Formula & Space group & System & Method & Mean atomic volume [A^3/atom] & experiment \\
\hline
cristobalite-type germanium dioxide & P4$_{1}$2$_{1}$2 & -2% uniaxial strain along [100] & DFT (PBEsol) & 14.6 & unstrained GeO2 (P42/mnm): volume 9.20 Å³/atom (diffraction) \\